First-principles data

Q: What does PET-OMat-S (machine-learned potential) give for Y5CoHg4 (space group P4/mmm)?
A: The average volume per atom is 24 Å^3/atom.

Task: estimate the r2SCAN meta-GGA result for NiTiO3 (nickel titanium trioxide) (space group R3).
Answer: average volume per atom 10 Å^3/atom
Experiment gives NiTiO3 (R-3) a volume of 10.11 Å³/atom (diffraction).

Task: estimate the HSE06 hybrid DFT result for NaBrF2 (space group R-3m) (15 GPa).
Answer: theoretical VBM–CBM gap 2.2 eV

Q: What does GGA-PBEsol give for BaMgAu2Zn (space group F222) (I-4m2 ordered phase)?
A: The near-Fermi-level density of states (DOS, window half-width ≈ 0.4 eV) is 0.468 states/eV per atom.

Task: estimate the GGA-PBEsol result for TiMnRh2 (space group P4/mmm) (remark: not the ground state).
Answer: net magnetic moment μ 1.0 μ_B/atom

Task: estimate the r2SCAN meta-GGA result for C4H6N2Se2Ge (space group Pmmn) (remark: doubtful: it includes the strain energy of another functional's geometry).
Answer: formation energy from the elements 0.0 eV/atom

Q: What does HSE06 hybrid DFT give for M-carbon (C) (space group C2/m)?
A: The theoretical VBM–CBM gap is 4.7 eV.
When C (diamond) is measured, the band gap is 5.47 eV (near room temperature).

Q: What does HSE06 hybrid DFT give for tetragonal BaTiO3 (space group P4mm) (+5.4% shear strain between [100] and [001])?
A: The theoretical VBM–CBM gap is 3.6 eV.
In the lab, BaTiO3 (P4mm) shows a band gap of 3.3 eV (n-type).

Task: estimate the r2SCAN meta-GGA result for La2MnIr3P4 (space group P-4m2).
Answer: c33 255.7 GPa, c44 90.34 GPa, Poisson's ratio (Voigt–Reuss–Hill average) 0.283, aggregate compressional wave velocity V_P 5.272 km s⁻¹, aggregate shear-wave velocity V_S 2.902 km s⁻¹ and Debye temperature Θ_D from the average sound velocity 376.1 K

Q: What does HSE06+D3 give for Sr2CaBr6 (space group C2/m) (+1.5% uniaxial strain along [001], other dimensions held)?
A: The nearest-neighbor distance averaged over all atoms is 2.977 Å, the shortest Ca–neighbor distance in the first coordination shell is 2.923 Å and the longest Ca bond length in the first coordination shell is 2.947 Å.

Q: What does GGA-PBEsol give for BeMg3TeS3 (space group Amm2)?
A: The static relative permittivity is 8.

Q: What does rev-vdW-DF2 give for MnCl3 (manganic chloride) (space group R-3)?
A: The theoretical VBM–CBM gap is 0.0 eV.

Q: What does r2SCAN meta-GGA give for Ag6ZnGa (space group P-6m2) (3 GPa) (remark: doubtful: the k-mesh, or the interpolation on it, may be too coarse)?
A: The near-Fermi-level density of states (DOS, window half-width ≈ 0.2 eV) is 0.276 states/eV per atom.

Q: What does PET-OMat-S (machine-learned potential) give for Ba2ScNbO6 (space group Amm2) (-3% biaxial strain parallel to (010))?
A: The elastic strain energy is 22.61 meV atom⁻¹ and the mean in-plane stress (negative in compression) is -8.712 GPa.

Task: estimate the r2SCAN meta-GGA result for ordered HgBe2Se0.5Te2.5 (space group P3m1).
Answer: c33 121.8 GPa, c44 16.20 GPa, Poisson's ratio (Voigt–Reuss–Hill average) 0.312, aggregate compressional wave velocity V_P 3.630 km s⁻¹, aggregate shear-wave velocity V_S 1.895 km s⁻¹ and Debye temperature Θ_D from the average sound velocity 213.9 K

Q: What does HSE06 hybrid DFT give for Zr3VAu2 (space group Cm)?
A: The theoretical VBM–CBM gap is 0.0 eV.